Simulation summary

Within B3LYP, rock-salt KBr in Fm-3m, no. 225 is found to have an isotropic modulus of rigidity of 7.75 GPa, an isotropic modulus of elasticity E of 19.5 GPa, an effective isotropic Poisson ratio of 0.257, a second-order elastic constant C11 of 29.7 GPa, a second-order elastic constant C12 of 5.2 GPa and a second-order elastic constant C13 of 5.2 GPa. In experiments on KBr (Fm-3m), the shear modulus is 8 GPa (polycrystal, 97% dense), the Young's modulus is 27 GPa, the Poisson's ratio is 0.282 (isotropic average of measured elastic constants), the C11 is 35 GPa (single crystal, 298 K, adiabatic) and the C12 is 5.8 GPa (NaCl type, single crystal, 298 K, adiabatic).

cubic SrGeO3 was studied in LAK, where its isotropic modulus of rigidity equals 134 GPa, its isotropic modulus of elasticity E equals 323 GPa, its effective isotropic Poisson ratio equals 0.210, its second-order elastic constant C11 equals 314 GPa, its second-order elastic constant C12 equals 121 GPa and its second-order elastic constant C13 equals 121 GPa.

Fe2As in P4/nmm, no. 129 was studied in r2SCAN+D3, where its isotropic modulus of rigidity equals 31.9 GPa, its isotropic modulus of elasticity E equals 87.2 GPa, its effective isotropic Poisson ratio equals 0.369, its second-order elastic constant C11 equals 149 GPa, its second-order elastic constant C12 equals 77.2 GPa and its second-order elastic constant C13 equals 88.3 GPa.

Within revPBE+D3, chalcopyrite ZnSnAs2 is found to have an isotropic modulus of rigidity of 31.5 GPa, an isotropic modulus of elasticity E of 80.9 GPa, an effective isotropic Poisson ratio of 0.283, a second-order elastic constant C11 of 88.0 GPa, a second-order elastic constant C12 of 49.2 GPa and a second-order elastic constant C13 of 48.5 GPa. Experimentally, it has a Young's modulus of 98 GPa.

L12 Cu3Au was studied in BLYP, where its isotropic modulus of rigidity equals 29.3 GPa, its isotropic modulus of elasticity E equals 80.9 GPa, its effective isotropic Poisson ratio equals 0.380, its second-order elastic constant C11 equals 138 GPa, its second-order elastic constant C12 equals 100 GPa and its second-order elastic constant C13 equals 100 GPa. Measurements on it find a C11 of 190.7 GPa (fcc, single crystal, ordered) and a C12 of 138.3 GPa (fcc, single crystal, ordered). Measurements on Cu3Au (fcc, Fm-3m) find a Young's modulus of 114.74 GPa (polycrystal).

rock-salt PbSe was studied in r2SCAN+rVV10, where its isotropic modulus of rigidity equals 30.5 GPa, its isotropic modulus of elasticity E equals 77.2 GPa, its effective isotropic Poisson ratio equals 0.264, its second-order elastic constant C11 equals 138 GPa, its second-order elastic constant C12 equals 12.4 GPa and its second-order elastic constant C13 equals 12.4 GPa. As measured, it has a shear modulus of 26.2 GPa (isotropic average of measured elastic constants), a Young's modulus of 65.2 GPa (300 K, ultrasonic pulse-echo), a Poisson's ratio of 0.291 (isotropic average of measured elastic constants), a C11 of 124 GPa (300 K) and a C12 of 19.7 GPa (rock salt, 77.4 K).

Cu in Fm-3m was studied in revTPSS, where its isotropic modulus of rigidity equals 65.5 GPa, its isotropic modulus of elasticity E equals 175 GPa, its effective isotropic Poisson ratio equals 0.334, its second-order elastic constant C11 equals 219 GPa, its second-order elastic constant C12 equals 153 GPa and its second-order elastic constant C13 equals 153 GPa. In the lab, it shows a shear modulus of 48.3 GPa (293 K, 99.9% purity), a Young's modulus of 130 GPa (fcc), a Poisson's ratio of 0.35 (fcc), a C11 of 168 GPa (fcc, single crystal, 298 K) and a C12 of 122.5 GPa (fcc, single crystal, listed beside 0 K calculations).

Within vdW-DF2, FeOCl in Pmmn, no. 59 is found to have an isotropic modulus of rigidity of 21.1 GPa, an isotropic modulus of elasticity E of 53.6 GPa, an effective isotropic Poisson ratio of 0.269, a second-order elastic constant C11 of 109 GPa, a second-order elastic constant C12 of 55.3 GPa and a second-order elastic constant C13 of 14.9 GPa.

KTaO3 in Pm-3m, no. 221 was studied in r2SCAN+D3, where its isotropic modulus of rigidity equals 137 GPa, its isotropic modulus of elasticity E equals 339 GPa, its effective isotropic Poisson ratio equals 0.234, its second-order elastic constant C11 equals 473 GPa, its second-order elastic constant C12 equals 82.8 GPa and its second-order elastic constant C13 equals 82.8 GPa. In experiments on it, the shear modulus is 124 GPa, the Young's modulus is 316 GPa, the Poisson's ratio is 0.27, the C11 is 434.4 GPa (cubic perovskite, single crystal, Brillouin scattering) and the C12 is 102.7 GPa (cubic perovskite, single crystal, Brillouin scattering).

Within rev-vdW-DF2, NbIr in P4/mmm, no. 123 is found to have an isotropic modulus of rigidity of 110 GPa, an isotropic modulus of elasticity E of 291 GPa, an effective isotropic Poisson ratio of 0.321, a second-order elastic constant C11 of 452 GPa, a second-order elastic constant C12 of 142 GPa and a second-order elastic constant C13 of 199 GPa. Experiment gives it a Young's modulus of 268 GPa (L1_0).

Li2B4O7 in I41cd was studied in RPBE (remark: it relaxed far from the starting structure), where its isotropic modulus of rigidity equals 40.2 GPa, its isotropic modulus of elasticity E equals 91.7 GPa, its effective isotropic Poisson ratio equals 0.140, its second-order elastic constant C11 equals 118 GPa, its second-order elastic constant C12 equals 15.9 GPa and its second-order elastic constant C13 equals 27.6 GPa. In experiments on it, the C11 is 128.4 GPa (single crystal, 298 K), the C12 is 0.5 GPa (single crystal) and the C13 is 30 GPa (single crystal).

terbium iron garnet (Tb3Fe5O12) was studied in r2SCAN+D3, where its isotropic modulus of rigidity equals 76.8 GPa, its isotropic modulus of elasticity E equals 201 GPa, its effective isotropic Poisson ratio equals 0.305, its second-order elastic constant C11 equals 277 GPa, its second-order elastic constant C12 equals 118 GPa and its second-order elastic constant C13 equals 118 GPa.

Within B3LYP, cubic spinel ZnGa2O4 is found to have an isotropic modulus of rigidity of 87.4 GPa, an isotropic modulus of elasticity E of 226 GPa, an effective isotropic Poisson ratio of 0.294, a second-order elastic constant C11 of 256 GPa, a second-order elastic constant C12 of 147 GPa and a second-order elastic constant C13 of 147 GPa. Experimentally, ZnGa2O4 (Fd-3m) has a Young's modulus of 227 GPa (polycrystal).

Within HSE06, CuInTe2 in I-42d is found to have an isotropic modulus of rigidity of 21.5 GPa, an isotropic modulus of elasticity E of 55.9 GPa, an effective isotropic Poisson ratio of 0.298, a second-order elastic constant C11 of 64.1 GPa, a second-order elastic constant C12 of 37.2 GPa and a second-order elastic constant C13 of 37.1 GPa. As measured, CuInTe2 (I-42d) has a Young's modulus of 64 GPa (chalcopyrite, ultrasound) and a Poisson's ratio of 0.313.

rock-salt RbF in Fm-3m was studied in LDA, where its isotropic modulus of rigidity equals 16.6 GPa, its isotropic modulus of elasticity E equals 43.5 GPa, its effective isotropic Poisson ratio equals 0.311, its second-order elastic constant C11 equals 82.7 GPa, its second-order elastic constant C12 equals 16.2 GPa and its second-order elastic constant C13 equals 16.2 GPa. In experiments on RbF (Fm-3m), the shear modulus is 12.74 GPa (rock salt, single crystal, 300 K, Hill average from single-crystal constants, ultrasonic pulse), the Young's modulus is 33.35 GPa (NaCl structure, polycrystal, 298 K, Voigt-Reuss-Hill average of single-crystal constants, from single-crystal elastic constants), the Poisson's ratio is 0.299 (NaCl structure, polycrystal, 298 K, Voigt-Reuss-Hill average of single-crystal constants, from single-crystal elastic constants), the C11 is 57 GPa (rock salt, single crystal) and the C12 is 14 GPa (NaCl type, single crystal, 298 K).

Within r2SCAN+rVV10, spinel ZnCr2O4 is found to have an isotropic modulus of rigidity of 74.7 GPa, an isotropic modulus of elasticity E of 200 GPa, an effective isotropic Poisson ratio of 0.338, a second-order elastic constant C11 of 282 GPa, a second-order elastic constant C12 of 166 GPa and a second-order elastic constant C13 of 166 GPa.

hcp Mg was studied in revPBE+D3, where its isotropic modulus of rigidity equals 23.7 GPa, its isotropic modulus of elasticity E equals 59.8 GPa, its effective isotropic Poisson ratio equals 0.260, its second-order elastic constant C11 equals 73.2 GPa, its second-order elastic constant C12 equals 31.2 GPa and its second-order elastic constant C13 equals 21.1 GPa. Experiment gives it a shear modulus of 17 GPa (hcp), a Young's modulus of 43.6 GPa, a Poisson's ratio of 0.289 (single crystal, Hill average of measured single-crystal constants), a C11 of 59.7 GPa (hcp, single crystal, 298 K), a C12 of 26.2 GPa (experimental value quoted from the AIP Handbook) and a C13 of 21.7 GPa (single crystal, 298 K, adiabatic, ultrasonic pulse).

SmAlO3 in Pnma, no. 62 was studied in HSEsol, where its isotropic modulus of rigidity equals 128 GPa, its isotropic modulus of elasticity E equals 320 GPa, its effective isotropic Poisson ratio equals 0.244, its second-order elastic constant C11 equals 317 GPa, its second-order elastic constant C12 equals 113 GPa and its second-order elastic constant C13 equals 126 GPa. Experimentally, it has a shear modulus of 123 GPa (perovskite, isotropic aggregate).

Nb2CAs MAX phase was studied in SCAN, where its isotropic modulus of rigidity equals 129 GPa, its isotropic modulus of elasticity E equals 324 GPa, its effective isotropic Poisson ratio equals 0.251, its second-order elastic constant C11 equals 348 GPa, its second-order elastic constant C12 equals 117 GPa and its second-order elastic constant C13 equals 164 GPa.

Within r²SCAN, cubic BaSnO3 in Pm-3m, no. 221 is found to have an isotropic modulus of rigidity of 103 GPa, an isotropic modulus of elasticity E of 253 GPa, an effective isotropic Poisson ratio of 0.234, a second-order elastic constant C11 of 292 GPa, a second-order elastic constant C12 of 91.5 GPa and a second-order elastic constant C13 of 91.5 GPa. Experiment gives it a shear modulus of 99.9 GPa (ceramic, 298 K, 95% dense), a Young's modulus of 244 GPa (cubic, ceramic, 298 K, about 95% dense) and a Poisson's ratio of 0.22 (ceramic, 298 K, 95% dense, derived from measured E and G).

K2Mg(CO3)2 in R-3m, no. 166 was studied in LDA, where its isotropic modulus of rigidity equals 27.5 GPa, its isotropic modulus of elasticity E equals 73.4 GPa, its effective isotropic Poisson ratio equals 0.335, its second-order elastic constant C11 equals 201 GPa, its second-order elastic constant C12 equals 64.2 GPa and its second-order elastic constant C13 equals 39.8 GPa.

Within LDA, Al2W3O12 in Pbcn, no. 60 is found to have an isotropic modulus of rigidity of 40.0 GPa, an isotropic modulus of elasticity E of 93.7 GPa, an effective isotropic Poisson ratio of 0.170, a second-order elastic constant C11 of 81.8 GPa, a second-order elastic constant C12 of 10.3 GPa and a second-order elastic constant C13 of 3.3 GPa.

skutterudite RhSb3 was studied in BEEF-vdW, where its isotropic modulus of rigidity equals 48.3 GPa, its isotropic modulus of elasticity E equals 121 GPa, its effective isotropic Poisson ratio equals 0.247, its second-order elastic constant C11 equals 157 GPa, its second-order elastic constant C12 equals 40.9 GPa and its second-order elastic constant C13 equals 40.9 GPa.

Ni3V2O8 in Cmce, no. 64 was studied in HSE06+D3 (remark: D3 may have made this false), where its isotropic modulus of rigidity equals 73.3 GPa, its isotropic modulus of elasticity E equals 190 GPa, its effective isotropic Poisson ratio equals 0.295, its second-order elastic constant C11 equals 243 GPa, its second-order elastic constant C12 equals 106 GPa and its second-order elastic constant C13 equals 102 GPa.

K2SO4 in Pnma, no. 62 was studied in PBE0, where its isotropic modulus of rigidity equals 14.0 GPa, its isotropic modulus of elasticity E equals 36.2 GPa, its effective isotropic Poisson ratio equals 0.290, its second-order elastic constant C11 equals 51.9 GPa, its second-order elastic constant C12 equals 19.2 GPa and its second-order elastic constant C13 equals 17.9 GPa. Experiment gives it a shear modulus of 17.4 GPa, a Young's modulus of 44.1 GPa and a Poisson's ratio of 0.27.

Within r2SCAN+D4, GdPdBi in F-43m, no. 216 is found to have an isotropic modulus of rigidity of 41.5 GPa, an isotropic modulus of elasticity E of 107 GPa, an effective isotropic Poisson ratio of 0.294, a second-order elastic constant C11 of 142 GPa, a second-order elastic constant C12 of 59.2 GPa and a second-order elastic constant C13 of 59.2 GPa. Experiment gives it a Young's modulus of 102 GPa (half-Heusler, polycrystal, spark plasma sintered, PEM).

TlSe-type TlInSe2 was studied in revTPSS, where its isotropic modulus of rigidity equals 16.1 GPa, its isotropic modulus of elasticity E equals 40.5 GPa, its effective isotropic Poisson ratio equals 0.258, its second-order elastic constant C11 equals 44.9 GPa, its second-order elastic constant C12 equals 14.8 GPa and its second-order elastic constant C13 equals 15.3 GPa. As measured, TlInSe2 (I4/mcm) has a C11 of 42.11 GPa (single crystal, ultrasonic pulse-echo overlap), a C12 of 12.59 GPa (single crystal, ultrasonic pulse-echo overlap) and a C13 of 8.93 GPa (single crystal, ultrasonic pulse-echo overlap).

Within RPBE, C16 Zr2Ni in I4/mcm is found to have an isotropic modulus of rigidity of 17.7 GPa, an isotropic modulus of elasticity E of 50.4 GPa, an effective isotropic Poisson ratio of 0.425, a second-order elastic constant C11 of 150 GPa, a second-order elastic constant C12 of 119 GPa and a second-order elastic constant C13 of 82.8 GPa. Measurements on Zr2Ni (I4/mcm) find a C11 of 154.77 GPa (single crystal, 293 K), a C12 of 134 GPa (CuAl2 (C16) type) and a C13 of 85 GPa (CuAl2 (C16) type). Measurements on Zr2Ni (I4/mcm) find a Young's modulus of 76.82 GPa (polycrystal, film, nanoindentation).

monazite LaPO4 was studied in BEEF-vdW, where its isotropic modulus of rigidity equals 46.9 GPa, its isotropic modulus of elasticity E equals 122 GPa, its effective isotropic Poisson ratio equals 0.295, its second-order elastic constant C11 equals 220 GPa, its second-order elastic constant C12 equals 66.0 GPa and its second-order elastic constant C13 equals 63.6 GPa. Experimentally, it has a shear modulus of 51 GPa (polycrystal), a Young's modulus of 133 GPa (monazite) and a Poisson's ratio of 0.28 (monazite).

vuorelainenite (MnV2O4) was studied in PBE+D3 (remark: D3 may have made this false), where its isotropic modulus of rigidity equals 41.2 GPa, its isotropic modulus of elasticity E equals 114 GPa, its effective isotropic Poisson ratio equals 0.389, its second-order elastic constant C11 equals 223 GPa, its second-order elastic constant C12 equals 147 GPa and its second-order elastic constant C13 equals 147 GPa.

C11b WSi2 was studied in revTPSS, where its isotropic modulus of rigidity equals 207 GPa, its isotropic modulus of elasticity E equals 482 GPa, its effective isotropic Poisson ratio equals 0.166, its second-order elastic constant C11 equals 453 GPa, its second-order elastic constant C12 equals 135 GPa and its second-order elastic constant C13 equals 104 GPa. In experiments on WSi2 (I4/mmm), the shear modulus is 204 GPa, the Young's modulus is 468 GPa, the Poisson's ratio is 0.15 (single crystal, ultrasonic pulse echo at room temperature), the C11 is 442.8 GPa, the C12 is 121.7 GPa and the C13 is 81 GPa.

Within revTPSS, NaNO2 in Imm2 is found to have an isotropic modulus of rigidity of 11.4 GPa, an isotropic modulus of elasticity E of 29.4 GPa, an effective isotropic Poisson ratio of 0.283, a second-order elastic constant C11 of 27.2 GPa, a second-order elastic constant C12 of 14.6 GPa and a second-order elastic constant C13 of 9.9 GPa.